crystal  symmetry  case  theory  remark  result  observed
wolframite-type MoNiO4  P2/c  -  PBEsol+U  not the ground state  maximum site-projected spin moment 1.797 μ_B  MoNiO4 (C2/m): ordered moment 1.62 μB (for Ni, 1.5 K, neutron powder diffraction)
FeSbV  P63/mmc  (11-20) face, 4.3-Å-thick slab  GGA-PBEsol  doubtful  net spin moment 0.39 μ_B/atom  -
Pd4Fe3Pt5Co4Ni4  I4mm  -  PET-OMat-S (machine-learned potential)  -  v_t (polycrystal) 2.350 km s⁻¹; Θ_D (elastic) 332.0 K  -
Ni2FeTaO6  R3  S substituting for O (site 1 of 2), 1 in 24  r2SCAN+rVV10  -  total spin magnetic moment of the cell 20 μ_B; maximum site-projected spin moment 3.954 μ_B  -